1. AlSi12C12NH [P-3m1]: HSE computed band gap 0.90 eV
2. scandium tungsten nitride (Sc2W3N6) [P63/mcm]: r²SCAN formation energy -1.31 eV per atom
3. HgSnF6 [R-3]: r2SCAN+rVV10 volume 14.5 Å³ per atom
4. diaspore-type GaO(OH): HSE computed band gap 5.56 eV [observed: GaO(OH) (α, orthorhombic, Pnma): optical gap 5.27 eV (direct allowed, sol-gel film on quartz annealed at 300 C, UV-VIS absorption)]
5. hafnium gallium nitride (Hf3GaN) [Cmcm]: r²SCAN volume 16.3 Å³ per atom
6. rubidium vanadium selenide (Rb3VSe4) [Pnma], (021) face: r2SCAN+rVV10 surface energy 0.33 J/m²
7. Fe-Co-Au compound Fe2CoAu [P4/nmm]: r²SCAN (remark: the magnetic order is undecided) net magnetic moment 1.95 μB per atom
8. thallium indium sulfide (TlInS2) [R-3m]: HSE volume 24.2 Å³ per atom [observed: volume 23.39 Å³/atom (diffraction)]
9. Li2CaLuMgGaN4 [P21/m]: r²SCAN computed band gap 2.42 eV
10. KZr2O2N [P-6m2]: r²SCAN net magnetic moment 0.00 μB per atom
11. (CH4)8(CS2) [C2], B on C's site: the study of a defect (r2SCAN+rVV10, along one configuration coordinate) defect's Huang-Rhys factor 1.4, room-temperature width of the acceptor's emission band 0.22 eV
12. Pb3O4 [P42/mbc]: r²SCAN formation energy -1.16 eV per atom [observed: formation enthalpy -718 kJ/mol (298 K)]
13. zinc platinum oxide (Zn6PtO8) [Fm-3m]: derived from HSE06, and from the study of doping limits (r2SCAN, against HSE06's band edges) span between the two doping limits 0.83 eV
14. barium tin arsenide (BaSn2As2) [R-3m]: rev-vdW-DF2 exfoliation energy 36.2 meV/Å²
15. Li2YAlO4 [I-42m]: HSE volume 10.2 Å³ per atom
16. B16C9N13 [P-3]: r²SCAN volume 9.7 Å³ per atom